First-principles data

At the r2SCAN meta-GGA level, CdZnO2 (Cm) (-3% biaxial strain in the (001) plane) shows an average volume per atom of 13.7 A^3/atom.
According to GGA-PBE, SrRuN₂ (P4/nmm, #129) has an average volume per atom of 14.6 A^3/atom.
According to GGA-PBEsol, Al₄HfZrC₅ (R3m, #160) ((0001) biaxial strain, ε = -2%) has an average volume per atom of 11.4 A^3/atom.
At the GGA-PBEsol level, K₃NaCuCl₆ (R3̄m, #166) shows an average volume per atom of 27.6 A^3/atom.
In the lab, unstrained MgCo6Ge6 (P6/mmm) shows a volume of 13.27 Å³/atom (diffraction). According to r2SCAN meta-GGA, MgCo6Ge6 (P6/mmm) (+3% biaxial strain in the (0001) plane) has an average volume per atom of 13.4 A^3/atom.
At the PET-OMAD-S (machine-learned potential) level, SbIn₂Bi₃ (P6̄m2, #187) shows an average volume per atom of 30.6 A^3/atom.
At the PET-OMAD-S (machine-learned potential) level, ZnTaSb2 (R3m) shows an average volume per atom of 28.8 A^3/atom.
According to PET-MAD-S 1.6+D3(BJ) (machine-learned potential), Cd₇S₅Se₂ (R3m, #160) has an average volume per atom of 25.9 A^3/atom.
According to SevenNet-l3i5 (machine-learned potential), MgCd₃ZnTe₅ (Cm, #8) ((001) biaxial strain, ε = +2%) has an average volume per atom of 35.2 A^3/atom.
At the GGA-PBE level, ScLuTi2O6 (P-3m1) (+0.8% biaxial strain in the (10-10) plane) shows an average volume per atom of 12.2 A^3/atom.
In experiments on RbI (Fm-3m), the volume is 49.21 Å³/atom (diffraction). According to PBEsol+D3, rock-salt RbI (Fm-3m) has an average volume per atom of 47.6 A^3/atom.
At the GGA-PBEsol level, In2AlP2As (P3m1) shows an average volume per atom of 24.5 A^3/atom.